Computed values

Boltzmann equation in r²SCAN+rVV10 gives LiMg2GaSe4 in Pmn21 (temperature: 300) a κl,avg (300 K, phonon BTE, r2SCAN) of 7.25 W/mK, a lattice thermal conductivity along the least conductive direction at 300 K (BTE, r2SCAN) of 6.49 W/mK, a highest-to-lowest directional ratio of lattice thermal conductivity κl at 300 K obtained by solving the BTE with r2SCAN force constants of 1.24, a mean phonon Γ/ω at 300 K (r2SCAN BTE) of 0.89 % and a ratio of coherence conductivity κc to total lattice thermal conductivity κL at 300 K (BTE with the r2SCAN functional) of 1.52 %.
phonons at Γ and the response to a field (r²SCAN) predicts that hexagonal InScO₃ in P6₃cm has a static dielectric constant used in AMSET of 20.6 and an effective polar-optical-phonon (POP) energy of 65 meV.
r²SCAN+rVV10 gives tetragonal GaMg₂AgS₄ in I-42m a ρ of 3.36 g cm⁻³, an energy above the lowest-energy combination of other phases of 27 meV atom⁻¹ and an E_coh of 3.90 eV atom⁻¹.
HSE06+D3 predicts that monoclinic Sb₂OSeS in C2/m has an E_f of -0.6 eV atom⁻¹.
HSE06 predicts that tetragonal Ag₂SiP₂ in I-42d has a frequency of the highest optical mode at Γ calculated with the HSE06 hybrid functional, neglecting LO–TO splitting of 520 cm⁻¹.
r²SCAN+rVV10 gives hexagonal Ti₄AlN₃ in P6₃/mmc a B0 of 216 GPa. Experimentally, Ti4AlN3 (P63/mmc) has a bulk modulus of 216 GPa (powder, synchrotron X-ray diffraction in a diamond anvil cell to 55 GPa).
HSE06+D3 predicts that trigonal PtS₂ (platinum disulphide) in P-3m1 (remark: without LO-TO splitting) has a highest optical phonon frequency at Γ of 360 cm⁻¹. Experimentally, PtS2 (P-3m1) has a highest zone-centre phonon of 343 cm⁻¹ (film, Raman).
r²SCAN gives hexagonal trisodium phosphide in P6₃/mmc a ρ of 1.80 g cm⁻³, an energy above the lowest-energy combination of other phases of -174 meV atom⁻¹ and an E_coh of 2.12 eV atom⁻¹. Experiment gives it a density of 1.74 g/cm³ (hexagonal, calculated density).
r²SCAN predicts that rhombohedral ZnLaPO(0001) surface in R-3m has an IP of 4.9 eV.
phonons alone in PBEsol, at 300 K gives cubic Ta₃HfC₄ in Pm-3m an electron mean free path at 300 K of 5.7 nm.
r²SCAN gives orthorhombic W₂Ta in Fmmm a magnetic moment per atom of 0.0 μ_B/atom.
r²SCAN gives monoclinic Rh₃Si₅ in P2₁/c a B0 of 175 GPa.
r²SCAN+U predicts that trigonal Ni₂CdF₆ in P-31m (remark: the magnetic order is undecided) has a largest site-resolved magnetic moment of 1.75 μB, a magnetisation μ0M of 0.00 T and an energy gain of the FM state over the most stable alternative spin configuration of 0.0 meV per magnetic atom.
r²SCAN predicts that La3YO6 in R-3 has a magnetic moment per atom of 0.0 μ_B/atom.
r²SCAN predicts that orthorhombic Al₃Pd₂Sc₅ in Cmcm has an E_f of -0.5 eV atom⁻¹.
HSE06 predicts that orthorhombic MnCd₂Te₃ in Imm2 has a theoretical band gap of 2.1 eV.
r²SCAN gives triclinic CaAs₃ in P-1 an E_f of -0.7 eV atom⁻¹.
r²SCAN+U gives Ca3WO6 in R-3 a magnetic moment per atom of 0.0 μ_B/atom.
r²SCAN predicts that rhombohedral Nb₃ZrC₄ in R-3m has a G of 206 GPa and a Young's modulus of 499 GPa.
r²SCAN predicts that tetragonal ZnCa₄O₅ in I4 has a G of 70 GPa and a Young's modulus of 174 GPa.
HSE06 gives GeMo2O8 in P2/c an E_f of -1.7 eV atom⁻¹.
r²SCAN+rVV10 predicts that cubic MoTa₂Ti in F-43m has a magnetic moment per atom of 0.0 μ_B/atom.
r²SCAN gives orthorhombic Sn₂MgO₃(100) surface in Cmcm a γ_surf of 0.1 J/m².
r²SCAN predicts that tetragonal Pd₇MnGe₂(101) surface in I4/mmm has a work function φ of 4.5 eV.